DFT results

## MgScAlO4 [P2/m]
PBE results
volume: 11.0 Å³/atom

## HgBiO2Cl [No. 11]
r²SCAN+rVV10 results
volume: 19.2 Å³/atom

## LaNaS2 [No. 10]
PBEsol results
volume: 24.7 Å³/atom

## ordered Hf0.5Zr0.5Ge [No. 31]
r2SCAN results
volume: 18.4 Å³/atom

## GeI2 [No. 166]
r²SCAN+rVV10 results
volume: 35.7 Å³/atom
measured: GeI2 (P-6m2): volume 32.94 Å³/atom (diffraction)

## BiPtSb [No. 29]
r²SCAN+rVV10 results
volume: 24.1 Å³/atom

## BeHg2F6 [No. 121]
r²SCAN+rVV10 results
volume: 13.2 Å³/atom

## Sn2RbTe2Cl [No. 31]
HSE06 results
volume: 35.5 Å³/atom

## BaPd2As2 [I4/mmm]
r2SCAN results
volume: 21.2 Å³/atom

## PtSrBaTe [No. 216]
r²SCAN+rVV10 results
volume: 30.5 Å³/atom

## PbNi4La [No. 216]
r²SCAN+rVV10 results
volume: 15.5 Å³/atom

## SrIBr [No. 62]
vdW-DF3-opt2 results
volume: 32.6 Å³/atom

## Ir4Ba3Sb4 [No. 217]
r²SCAN+rVV10 results
volume: 25.3 Å³/atom

## Nb4Ca [No. 129], no spin
PBE results
volume: 21.6 Å³/atom

## Cu2SrO2 [No. 141]
r2SCAN results
volume: 14.6 Å³/atom

## Sc3Te4I [No. 8]
r²SCAN+rVV10 results
volume: 31.3 Å³/atom

## TiZnPb3Ge4O14 [No. 5]
r2SCAN results
volume: 13.7 Å³/atom

## BaNaSb [No. 189]
r²SCAN+rVV10 results
volume: 34.9 Å³/atom

## h-BN
r²SCAN+rVV10 results
volume: 8.8 Å³/atom
measured: volume 9.04 Å³/atom (diffraction)

## K2PdP2 [Cmcm]
r²SCAN+rVV10 results
volume: 25.7 Å³/atom
measured: volume 26.05 Å³/atom (diffraction)

## Zr2Ru2PtGe2 [P-4m2]
r2SCAN results
volume: 17.5 Å³/atom

## CeOSe [No. 129]
r2SCAN results
volume: 18.1 Å³/atom

## RhSiP [No. 31]
r2SCAN results
volume: 15.0 Å³/atom

## GaZn2Se3Br [No. 1]
r²SCAN+rVV10 results
volume: 24.4 Å³/atom